DFT results

Crystal & Symmetry & Theory & Result & experiment \\
\hline
Hg3GeO4 & P1 & rVV10 & calculated smallest direct gap 1.996 eV & - \\
MgHgGe$_{2}$As$_{3}$P & No. 1 & MGGAC & mean electron mass 0.11 electron masses & - \\
HfTiGe$_{2}$O$_{8}$ & No. 82 & HSE12s & calculated band gap 4.69 eV & - \\
A15 Ti$_{3}$Pt & - & HSE03 & volume 15.8 Å³ per atom & volume = 15.91 Å³/atom (diffraction) \\